Simulation summary

| Crystal | Symmetry | System | experiment | Theory | Remark | Result |
|---|---|---|---|---|---|---|
| Al$_5$As$_4$Sb | I$\bar{4}$, No. 82 | +0.75% [001] uniaxial strain | - | GGA-PBEsol | - | computed band gap 1.22 eV |
| CrPt$_2$In | P4/mmm, No. 123 | +2.4% (001) biaxial strain, out-of-plane dimension fixed | - | WC | - | net moment 0.00 μB/atom |
| RaSb2O6 | P-31m | +1.5% biaxial strain in the (0001) plane | - | HSE | - | computed smallest direct gap 4.354 eV; energy relative to the unstrained cell 5.929 meV/atom; mean in-plane stress, positive in tension 3.954 GPa |
| Hf$_3$Cr$_2$In$_3$ | Immm, No. 71 | ferromagnetic | - | HSE | - | net moment 0.67 μB/atom |
| spinel CuRh$_2$Se$_4$ | - | -2.25% (100) biaxial strain, out-of-plane dimension fixed | - | r²SCAN | - | mean distance to the nearest neighbour 2.372 Å; shortest distance from Rh to its first shell of neighbours 2.456 Å; longest distance from Rh to its first shell of neighbours 2.462 Å |
| boron nitride | Fmm2, No. 42 | - | BN (hexagonal, P63/mmc): band gap 5.8 eV (direct) | r²SCAN+rVV10 | - | computed band gap 3.86 eV |
| SnGeSe$_4$ | P$\bar{4}$2c, No. 112 | - | - | GGA-PBEsol | - | onset of strong absorption (10 per μm) 1.912 eV; reflectance at 589 nm 33.58 %; refractive index at 589 nm 3.624; extinction coefficient at 589 nm 0.667; refractive index at 193 nm 1.623; extinction coefficient at 193 nm 1.913 |
| NbCu$_3$ | I4/mmm, No. 139 | - | - | GGA-PBEsol | - | volume 13.0 Å³/atom |
| Pt3Se2 | R32 | - | - | RPA@r²SCAN | - | energy of formation -0.04 eV/atom |
| Ba$_2$IrAl | R3m, No. 160 | - | - | r²SCAN | - | elastic constant C13 5.25 GPa; elastic constant C33 24.59 GPa; elastic constant C44 1.26 GPa; Poisson's ratio (Hill average) 0.383; longitudinal speed of sound in a polycrystal 2.198 km/s; transverse speed of sound in a polycrystal 0.958 km/s |
| SiF$_2$O$_3$S$_2$ | P3$_1$21, No. 152 | - | - | r²SCAN+D3(BJ) | - | energy of formation -1.48 eV/atom |
| Hf$_7$ZrC$_2$N$_2$ | Pmm2, No. 25 | - | - | GGA-PBEsol | - | density of states within about 0.4 eV of the Fermi level 0.513 states/eV per atom |
| carbon dioxide | Pbcn, No. 60 | - | - | vdW-DF2 | - | mean electron mass 0.87 m_e |
| Y6IrO12 | R-3 | - | - | N12 | - | largest spin moment on one atom 1.520 μB |
| Sn$_6$SSe$_4$Te | P3m1, No. 156 | - | - | PET-OMat-S (machine-learned potential) | - | elastic constant C44 13.02 GPa; Poisson's ratio (Hill average) 0.336; longitudinal speed of sound in a polycrystal 2.870 km/s; transverse speed of sound in a polycrystal 1.427 km/s; elastic Debye temperature 156.5 K |
| Na$_2$ScSbSe$_2$S$_2$ | P2/m, No. 10 | - | - | GGA-PBEsol | - | computed band gap 1.12 eV |
| Ga$_2$PAs | P$\bar{4}$m2, No. 115 | - | - | optB88-vdW | without LO-TO splitting | top optical phonon 348 cm-1 |
| Pb$_3$Sn$_2$SSe$_4$ | R3m, No. 160 | ε$_{biax}$ = -4.5% in the (0001) plane | - | MACE-MPA-0 (machine-learned potential) | - | energy relative to the unstrained cell 20.64 meV/atom; mean in-plane stress, positive in tension -2.590 GPa |
| Pd$_2$AuIn$_4$ | C2/m, No. 12 | - | - | HSE | - | energy of formation -0.46 eV/atom |
| Sn$_3$Pb$_3$S$_2$Te$_4$ | Pm, No. 6 | +1% [100] uniaxial strain | - | N12 | - | volume 30.9 Å³/atom |
| stannic selenide | C2/c, No. 15 | - | SnSe2 (P-3m1): volume 25.73 Å³/atom (diffraction) | GGA-PBEsol | - | volume 31.4 Å³/atom |
| TaNi$_3$AlGa | P4mm, No. 99 | - | - | r²SCAN | - | density of states within about 0.2 eV of the Fermi level 0.671 states/eV per atom |
| TiNb$_5$B$_3$ | R3, No. 146 | keeping the TiNb$_5$C$_3$ lattice | - | HSE | - | density of states within about 0.2 eV of the Fermi level 0.421 states/eV per atom |
| Ga$_3$B$_5$N$_6$Sb$_2$ | Pm, No. 6 | - | - | PET-MAD-S 1.6 (machine-learned potential) | - | volume 13.5 Å³/atom |